Calculated properties

Al2B5N7 (Cm, No. 8), neutral vacancy on the Al sublattice, 70-atom host supercell | DFT-LDA (remark: doubtful: the moment doesn't fit the electron count, so bands are partly filled on this k-mesh) | net spin moment of the cell: 1.936 μB | largest spin moment on one atom: 0.521 μB
CdHgSe2 (C2/c, No. 15) | GGA-PBEsol | volume: 25.8 Å³/atom
HgZnSe2 (I-42d), Ag substituting for Zn, 1 in 8 | r²SCAN+D3(BJ) | substitution energy: 2.05 eV
MgPb2S2Se (I4/mmm, No. 139), substitutional Sb impurity at the Se site, substitution level 1/5 | HSE (remark: doubtful: the cells may be in different spin or electronic states, so their differences needn't come from the stated change) | calculated widest gap near the Fermi level: 0.834 eV
YCuW2O8 (P2/c, No. 13), substitutional Ni impurity at the Cu site, substitution level 1/4 | r²SCAN+rVV10 | net spin moment of the cell: 1 μB | largest spin moment on one atom: 1.276 μB
Pd5Cu2Sb (Fmmm, No. 69), neutral Sb-on-Pd antisite (site 2 of 3), 32 atoms per supercell, pure elements as reference | SevenNet-l3i5 (machine-learned potential) | formation energy: 0.67 eV
SrReO3 (C2/m, No. 12), substitutional Nb impurity at the Re site, substitution level 1/6 | r²SCAN | net spin moment of the cell: 2 μB | largest spin moment on one atom: 0.646 μB
InSnBr3 (R-3, No. 148) | WC (remark: doubtful) | electron effective mass: 0.66 m_e
silicon arsenide (SiAs), neutral vacancy on the Si sublattice (site 3 of 3) in a sheet, 36-atom host supercell | mBEEF | ionization potential: 5.45 eV
KCaCl3 (Cmcm), Bi substituting for Ca, 1 in 6 | SOGGA11 (remark: doubtful: it includes the strain energy of another functional's geometry) | substitution energy: 5.53 eV
Mg3YLu3Co2 (Pm, No. 6) | GGA-PBEsol | volume: 22.0 Å³/atom
Rb2TeAt6 (I4/m, No. 87) | HSE | formation energy: -1.07 eV/atom
Sr2Sb (I4/mmm, No. 139), (100) facet, 7.4 Å thick layer | WC | work function: 1.63 eV
Cd6NiPtAu4 (I4/mmm, No. 139) | MS0 (remark: doubtful: it includes the strain energy of another functional's geometry) | energy of mixing from Cd3PtAu2 and Cd3NiAu2 in the P4/mmm structure: -4.643 meV/atom
CaMoSiO5 (C2/c, No. 15), neutral vacancy on the Ca sublattice, 32-atom host supercell | HSE03 (remark: doubtful) | net spin moment of the cell: 6 μB
Ti2CrAg (P4/mmm, No. 123), substitutional Fe impurity at the Cr site, 12.5% Fe-doped | r²SCAN | lattice constant a: 3.033 Å | lattice constant c: 6.693 Å | mean distance from the doped site to its 8 nearest neighbours: 2.551 Å | change in volume per atom: -0.279 %
TaSSe (R3m, No. 160), sheet, 4L | DFT-LDA | density of states within about 0.2 eV of the Fermi level: 0.794 states/eV per atom
NiAgAl3 (I4mm, No. 107) | GGA-PBEsol | density of states within about 0.4 eV of the Fermi level: 0.425 states/eV per atom
Ca2BiSb (R3m, No. 160), (11-20) facet, 7.3 Å thick layer | r²SCAN | electron affinity: 3.77 eV
Zr4Pt4SnGeSi2 (Pm, No. 6) | GGA-PBEsol | volume: 19.4 Å³/atom
MgLaY (I4mm, No. 107), (100) facet, 5.6 Å thick layer | GGA-PBEsol | surface energy: 0.95 J/m2
Mn3Au4 (I4/mmm, No. 139), (110) facet, 4.7 Å thick layer | GGA-PBEsol (remark: not the ground state) | magnetic moment: 1.81 μB/atom
Cd5HgSe6 (R3, No. 146), substitutional Sb impurity at the Se site (site 3 of 4), substitution level 1/12 | HSE (remark: doubtful: it includes the strain energy of another functional's geometry) | substitution energy: 2.64 eV
Cd6Zn2SSe7 (P3m1, No. 156), neutral S self-interstitial, 48 atoms per supercell, pure elements as reference | HSE (remark: doubtful: it includes the strain energy of another functional's geometry) | formation energy: 1.15 eV
Li2MgCl4 (Cmmm, No. 65), substitutional Sb impurity at the Mg site, substitution level 1/4 | PET-OMat-S+D3(BJ) (machine-learned potential) | substitution energy: 5.41 eV
Y2Ni2Ga (Immm, No. 71), (100) facet, 8.3 Å thick layer | HSE (remark: doubtful: it includes the strain energy of another functional's geometry) | surface energy: 1.42 J/m2
Na2Te3Mo3O16 (C2, No. 5), neutral Na self-interstitial, 24-atom host supercell | HSE | calculated widest gap near the Fermi level: 2.263 eV | calculated gap between filled and empty levels: 1.516 eV | net spin moment of the cell: 1 μB [expt.: undoped Na2Te3Mo3O16 (C2): band gap = 2.95 eV]
V2Mo2C3 (C2/m, No. 12), (001) facet, 5.1 Å thick layer | r²SCAN | surface energy: 2.43 J/m2
Ni3Au2CuSn2 (Pm, No. 6) | HSE | density of states within about 0.4 eV of the Fermi level: 0.363 states/eV per atom
Ti3GaC (C2/m, No. 12), (110) facet, 11.8 Å thick layer | DFT-LDA | density of states within about 0.2 eV of the Fermi level: 0.830 states/eV per atom
MnCo5Ge3 (P63/mcm, No. 193) | PBEsol+DMFT (remark: not the ground state) | largest lasting moment of a d shell in the paramagnet: 3.135 μB | largest instantaneous moment of a d shell: 3.368 μB
Cd3Zn5S2Te6 (Cm, No. 8), substitutional Au impurity at the Cd site (next to 1 S and 3 Te), substitution level 1/6 | r²SCAN | substitution energy: 1.58 eV